[PBEsol] beta-Sn3N4 (space group P6_3/m): elastic stiffness constant C44 = 33.39 GPa, VRH Poisson's ratio = 0.371, Vickers hardness predicted by an empirical model = 4.851 GPa, isotropic aggregate V_P = 5.150 km/s, polycrystalline transverse sound velocity = 2.334 km/s, elastic Debye temperature θ_D = 307.2 K [experimental value: Sn3N4 (Fd-3m): Vickers hardness 11 GPa (load 1 N)]
[PET-OMat-S (machine-learned potential)] Ag2Ni3P (space group R-3m): elastic stiffness constant C44 = 54.94 GPa
[PET-OMat-S (machine-learned potential)] ordered Mg0.25Hg0.75S0.75Se0.25 (space group R3m): elastic stiffness constant C44 = 14.47 GPa
[revPBE+D3(BJ)] Cd2HgSeTe2 (space group I-4m2): elastic stiffness constant C44 = 16.39 GPa, VRH Poisson's ratio = 0.384, isotropic aggregate V_P = 3.058 km/s, polycrystalline transverse sound velocity = 1.329 km/s, elastic Debye temperature θ_D = 140.2 K
[PBEsol] Ga2AlAs2Sb (space group P3m1): elastic stiffness constant C44 = 32.13 GPa, VRH Poisson's ratio = 0.260, Vickers hardness predicted by an empirical model = 5.360 GPa, isotropic aggregate V_P = 4.757 km/s, polycrystalline transverse sound velocity = 2.710 km/s, elastic Debye temperature θ_D = 306.4 K
[PBEsol] NaCl-type SnSb: elastic stiffness constant C44 = 15.86 GPa, VRH Poisson's ratio = 0.293, isotropic aggregate V_P = 3.711 km/s, polycrystalline transverse sound velocity = 2.007 km/s, elastic Debye temperature θ_D = 219.0 K [experimental value: SnSb (rhombohedral, incommensurately modulated superlattice, R-3m): Debye temperature 208 K (calorimetric, specific heat)]
[MEAM (force field)] PdNi2 (space group P6_3/mmc): elastic stiffness constant C44 = 34.96 GPa
[PET-OMAD-S (machine-learned potential)] 4H diamond (C): elastic stiffness constant C44 = 438.5 GPa, VRH Poisson's ratio = 0.088, Vickers hardness predicted by an empirical model = 73.04 GPa, isotropic aggregate V_P = 17.39 km/s, polycrystalline transverse sound velocity = 11.68 km/s, elastic Debye temperature θ_D = 2136 K [experimental value: C (diamond, Fd-3m): Poisson's ratio 0.07 (CVD), Vickers hardness 10000 kgf/mm² (CVD diamond), longitudinal speed of sound 18000 m/s, or 18 km/s, transverse speed of sound 12300 m/s, or 12.3 km/s, Debye temperature 1860 K]
[MACE-MPA-0 (machine-learned potential)] VW4C5 (space group P-6m2): elastic stiffness constant C44 = 206.7 GPa
[PBE] ordered InP0.6As0.4 (space group I-4m2) (remark: doubtful): elastic stiffness constant C44 = 35.94 GPa, VRH Poisson's ratio = 0.279, Vickers hardness predicted by an empirical model = 4.158 GPa, isotropic aggregate V_P = 4.282 km/s, polycrystalline transverse sound velocity = 2.371 km/s, elastic Debye temperature θ_D = 259.9 K
[PBE+D3] rock-salt SrO (space group Fm-3m): elastic stiffness constant C44 = 53.89 GPa [experimental value: C44 59 GPa (cubic, single crystal, 300 K)]
[PBEsol] ordered Cd0.25Zn0.75O (space group R3m): elastic stiffness constant C44 = 17.67 GPa, VRH Poisson's ratio = 0.401, isotropic aggregate V_P = 5.257 km/s, polycrystalline transverse sound velocity = 2.136 km/s, elastic Debye temperature θ_D = 307.6 K